TaV5C4Si2 (P-3m1)
functional: DFT (LDA)
density: 7.077 g/cm³
mean distance to the nearest neighbour: 2.112 Å
lattice constant a: 2.946 Å
lattice constant c: 16.86 Å
mean distance from the V site to its first shell of neighbours: 2.028 Å

barium calcium zirconium oxide (BaCaZr2O6) (No. 25)
functional: rigid-ion Morse (force field)
remark: without LO-TO splitting
top optical phonon: 898 cm-1

Hf2TiVN4 (P2/m), -0.8% biaxial strain in the (001) plane
functional: MACE-MPA-0 (machine-learned potential)
volume: 10.4 Å³/atom

ZnTe (P3m1)
functional: DFT-PBE
volume: 29.3 Å³/atom
observed: ZnTe (F-43m): volume 28.22 Å³/atom (diffraction)

TiPbI$_6$ (R3)
functional: PET-OMat-S+D3(BJ) (machine-learned potential)
remark: without LO-TO splitting
top optical phonon: 184 cm-1

ordered Hf$_{0.5}$Zr$_{0.5}$O$_2$ (Pmmn), +2% biaxial (001) strain at constant perpendicular cell length
functional: DFT-PBEsol
lowest optical phonon at the zone centre (negative if imaginary): -68.05 cm⁻¹
mean electronic relative permittivity: 5.375
long-wavelength refractive index (mean over directions): 2.318

ordered W$_{0.5}$Mo$_{0.5}$O$_3$ (P4/nmm), biaxial ε$_∥$ = -3%, (001) plane
functional: DFT-PBEsol
volume: 13.7 Å³/atom

VSiC$_2$ (P3m1), fixed MoSiC$_2$ cell
functional: DFT-PBEsol
net moment: 0.06 μB/atom

In$_2$Ag$_9$Au (Cmmm), uniaxially strained by +1.6% along [100], zero transverse strain
functional: DFT-PBEsol
remark: doubtful
energy relative to the unstrained cell: 2.211 meV/atom

Zr$_2$AlKO$_6$ (P4/mmm), fixed KScZr$_2$O$_6$ cell
functional: DFT-PBEsol
mean distance to the nearest neighbour: 2.170 Å
mean distance from the Al site to its 12 nearest neighbours: 2.665 Å

Cu2O (Pn-3m), +3% uniaxial strain along [110]
functional: DFT-PBE
lowest optical phonon at the zone centre (negative if imaginary): 56.84 cm⁻¹

Zn$_5$CdS$_6$ (Cm), biaxial ε$_∥$ = +1.6%, (100) plane
functional: Stillinger-Weber (force field)
energy relative to the unstrained cell: 3.835 meV/atom
mean in-plane stress, positive in tension: 1.874 GPa

cubic diamond (C)
functional: PBEsol0
calculated smallest direct gap: 7.710 eV
observed: smallest direct gap 7.12 eV (diamond, natural diamond, onset of direct absorption, optical absorption)

SrHg2 (P6/mmm)
functional: DFT (LDA)
remark: doubtful: the pseudopotential, basis or grid may have caused an error
elastic constant C44: 24.99 GPa

SrBaOSe (P4/mmm)
functional: DFT-PBE
volume: 27.7 Å³/atom

ordered Mg$_{0.5}$Zn$_{0.5}$O (P3m1)
functional: DFT-PBEsol
lattice constant a: 3.267 Å
lattice constant c: 5.130 Å
density: 4.261 g/cm³
mean distance to the nearest neighbour: 1.973 Å
shortest distance from Mg to its first shell of neighbours: 1.965 Å
longest distance from Mg to its first shell of neighbours: 1.989 Å